DFT results

* ilmenite-type ZnSnO3 (space group R-3): r2SCANh calculated widest gap near the Fermi level 3.211 eV, calculated gap between filled and empty levels 3.211 eV; vs lab value: band gap = 3.7 eV (powder, optical absorption)
* zinc-blende CdSe (space group F-43m), Mg substituting for Cd, 1 in 16: GGA-PBEsol calculated widest gap near the Fermi level 0.599 eV, calculated gap between filled and empty levels 0.599 eV; vs lab value: undoped CdSe (zincblende, F-43m): band gap = 1.7 eV (300 K)
* TiSiO4(001) surface (space group P-421m), slab thickness = 17.1 Å: GGA-PBEsol ionization energy 4.93 eV
* BaNiSn (space group P213): r²SCAN energy of formation -0.49 eV/atom